First-principles data

Within HSE06+D3, C$_{11}$H$_{13}$ClN$_2$O in P$\bar{1}$, no. 2 (+1.5% uniaxial strain along [100]) (remark: doubtful) is found to have a harmonic average of the effective mass of holes over crystal directions of 5.655 m_e.

Within r²SCAN, Sc$_2$Au in I4/mmm, no. 139 (remark: doubtful: two programs disagree under PBEsol) is found to have a k at 589 nm of 2.657.

Within HSE06, Nb$_8$Sn$_3$AuC$_4$ in Imm2, no. 44 is found to have a DOS within ~0.4 eV of E$_F$ of 0.388 states/eV per atom.

Ba$_2$Al$_2$P$_2$O in I4/mmm, no. 139 was studied in HSE06 (remark: doubtful: it includes the strain energy of another functional's geometry), where its formation energy per atom equals -1.22 eV per atom.

BeCu$_2$PbSe$_4$ in Fmm2, no. 42 was studied in HSE06, where its DOS within ~0.4 eV of E$_F$ equals 0.211 states/eV per atom.

Within HSE06, MgZn$_2$O$_3$ in P$\bar{3}$m1, no. 164 is found to have a calculated VBM–CBM gap of 3.35 eV. Experimentally, MgZn2O3 (alloy, P63mc) has a band gap of 3.99 eV (film, optical transmission).

LaLuO$_3$ in P3m1, no. 156 (+0.8% biaxial strain in the (11-20) plane) was studied in mBJ, where its harmonic average of the effective mass of holes over crystal directions equals 1.624 m_e.

Fe$_2$Co$_3$Cu$_3$ in P$\bar{4}$m2, no. 115 (-1% uniaxial strain along [110]) was studied in EAM (force field), where its average volume per atom equals 11.5 A^3/atom.

Within PBEsol, Sc$_3$As$_2$Se in C2/m, no. 12 (C2/m order) is found to have a formation energy per atom of -1.55 eV per atom.

Within r²SCAN, MgPbSn$_2$Te$_4$ in Cmmm, no. 65 is found to have a calculated VBM–CBM gap of 0.00 eV.

RbLiPtF6 in P-31c was studied in PBEsol, where its static relative permittivity equals 4.9.

BaRh$_2$Bi$_2$ in I4/mmm, no. 139 was studied in r²SCAN, where its formation energy per atom equals -0.47 eV per atom.

ordered Ga$_{0.375}$Al$_{0.625}$As in Cm, no. 8 (+2.25% uniaxial strain along [001]) was studied in HSE06@PBE, where its calculated VBM–CBM gap equals 1.64 eV.

Sr$_2$GeF$_8$ in C2/m, no. 12 was studied in r²SCAN (remark: doubtful), where its harmonic average of the effective mass of holes over crystal directions equals 2.688 m_e.

Sb$_2$O$_2$Se in Immm, no. 71 was studied in PBEsol+D3(BJ), where its average volume per atom equals 20.0 A^3/atom.

Within PET-OMat-S (machine-learned potential), Sc$_8$Ru$_2$ZnCd in I4/mmm, no. 139 is found to have a formation energy per atom of -0.29 eV per atom.

Cs$_2$Ag$_2$HfSe$_4$ in C222, no. 21 was studied in r²SCAN, where its average volume per atom equals 32.2 A^3/atom.

Cu2PbGeS2Se2 in C2 was studied in TASK, where its calculated VBM–CBM gap equals 1.29 eV.

Within SevenNet-l3i5 (machine-learned potential), RbBrF$_2$ in R$\bar{3}$m, no. 166 (remark: doubtful: it relaxed to a cell whose proportions differ from the given one's by over 8%) is found to have an average volume per atom of 27.4 A^3/atom.

Within PBEsol, CdCu$_7$O$_8$ in P3m1, no. 156 (-0.5% biaxial strain in the (0001) plane) is found to have a DOS within ~0.4 eV of E$_F$ of 1.020 states/eV per atom, a strain energy of 0.257 meV per atom and a mean in-plane normal stress in the tension-positive convention of -0.695 GPa.

Within LDA, SrTiF6 in R-3m (remark: doubtful: it includes the strain energy of another functional's geometry) is found to have a formation energy per atom of -3.86 eV per atom.

Within evGW@r2SCAN, Al$_4$Se$_4$TeS in Pmm2, no. 25 (-1.5% biaxial strain in the (100) plane) is found to have a calculated VBM–CBM gap of 4.05 eV.

RuSn$_2$ in I4/mcm, no. 140 was studied in PBEsol+SOC, where its DOS within ~0.2 eV of E$_F$ equals 0.676 states/eV per atom.

Mo$_2$Sn$_3$S$_6$Se$_4$ in P3m1, no. 156 was studied in r2SCAN+rVV10, where its formation energy per atom equals -0.48 eV per atom.

Within HSE06, HfFeH in Pmma, no. 51 is found to have a calculated VBM–CBM gap of 0.00 eV.

GdCoGe3 in Cmmm was studied in HSE06, where its average volume per atom equals 18.3 A^3/atom.

ordered In$_{0.5}$Al$_{0.5}$Te in Cm, no. 8 was studied in PBEsol, where its formation energy per atom equals -0.31 eV per atom.

BaCaCdP$_2$ in Cmc2$_1$, no. 36 was studied in PBEsol+D3, where its harmonic average of the effective mass of holes over crystal directions equals 0.281 m_e.

Within revTPSS, ScAuSn in P-6m2 is found to have a DOS within ~0.2 eV of E$_F$ of 0.508 states/eV per atom and an average Fermi velocity of 5.162 10⁵ m/s.

Within r²SCAN, Nb$_2$TiTa$_2$C$_5$ in R3m, no. 160 (at 8 GPa) is found to have a DOS within ~0.2 eV of E$_F$ of 0.289 states/eV per atom.

K2NiF4-type Sr$_2$TiO$_4$ was studied in PBEsol (remark: without LO-TO splitting), where its ω$_{max}$(Γ) equals 557 cm⁻¹. When it is measured, the highest zone-centre phonon is 578 cm⁻¹ (powder, Raman).

Within PBEsol+DMFT, Mn$_3$CoGa$_4$ in P4/mmm, no. 123 is found to have a highest long-lived on-site d-electron moment in the paramagnetic (PM) phase of 2.557 Bohr magnetons and a largest unscreened (instantaneous) d-shell local moment of 2.969 Bohr magnetons.